First-principles data

Within r2SCAN+rVV10, CuS<sub>2</sub>Cl<sub>6</sub> in P-1 is found to have a volume of 23.7 Å³/atom.
RbTaSBr<sub>4</sub> in C2 was studied in r2SCAN+rVV10, where its volume equals 30.5 Å³/atom.
Sr<sub>5</sub>InS<sub>6</sub> in C2/m was studied in r2SCAN+rVV10, where its volume equals 26.6 Å³/atom.
C12H8CuN2O4 in C2/c was studied in r2SCAN+rVV10, where its volume equals 9.5 Å³/atom.
LiCe<sub>2</sub>AgO<sub>2</sub>Te<sub>2</sub> in P-4m2 was studied in DFT (r2SCAN), where its volume equals 21.6 Å³/atom.
Ta2NbSi2 in P4/mbm was studied in DFT (r2SCAN), where its volume equals 15.7 Å³/atom.
GaPO2S2 in P1 was studied in DFT (r2SCAN), where its volume equals 19.2 Å³/atom.
Within DFT (r2SCAN), LaPdF<sub>6</sub> in Fm-3m is found to have a volume of 20.4 Å³/atom.
Within r2SCAN+U, Ni<sub>3</sub>Fe(PO<sub>4</sub>)<sub>4</sub> in Pm is found to have a volume of 10.8 Å³/atom.
Y<sub>2</sub>MnIr<sub>3</sub> in R-3m was studied in DFT (r2SCAN), where its volume equals 17.8 Å³/atom.
Within r2SCAN+rVV10, LiPbNpBr6 in P-31c is found to have a volume of 32.0 Å³/atom.
LuO(IO3) in Pca21 was studied in r2SCAN+rVV10, where its volume equals 13.4 Å³/atom.
La<sub>4</sub>MgZn<sub>2</sub> in R-3m was studied in DFT (r2SCAN), where its volume equals 29.6 Å³/atom.
Ba6MgGa in I4/mmm was studied in DFT (r2SCAN), where its volume equals 52.0 Å³/atom.
MnPd2O6 in P-31m was studied in r2SCAN+rVV10, where its volume equals 10.9 Å³/atom.
TiTaGeC in P6<sub>3</sub>mc was studied in DFT (r2SCAN), where its volume equals 13.7 Å³/atom.
Within DFT (r2SCAN), LiTiCoH<sub>6</sub> in F-43m is found to have a volume of 6.7 Å³/atom.
Within r2SCAN+U, RbV(SO<sub>4</sub>)<sub>2</sub> in P-3 is found to have a volume of 14.2 Å³/atom.
Within DFT (r2SCAN), magnesium aluminum oxide (MgAl<sub>2</sub>O<sub>4</sub>) in P3m1 is found to have a volume of 9.4 Å³/atom. Experimentally, MgAl2O4 (Fd-3m) has a volume of 9.87 Å³/atom (diffraction).
Within r2SCAN+U, Ta<sub>2</sub>VO<sub>6</sub> in P-31m is found to have a volume of 11.8 Å³/atom. In the lab, Ta2VO6 (P42/mnm) shows a volume of 11.05 Å³/atom (diffraction).
ordered Ba<sub>0.75</sub>Sr<sub>0.25</sub> in P-6m2 was studied in DFT (r2SCAN), where its volume equals 64.4 Å³/atom.
Mg4In2N in I41/amd was studied in DFT (r2SCAN), where its volume equals 18.1 Å³/atom.
Within r2SCAN+rVV10, FrAm<sub>2</sub>Cl<sub>8</sub> in C2/m is found to have a volume of 26.9 Å³/atom.
Within DFT (r2SCAN), V<sub>2</sub>Ga in I4/mmm is found to have a volume of 13.9 Å³/atom.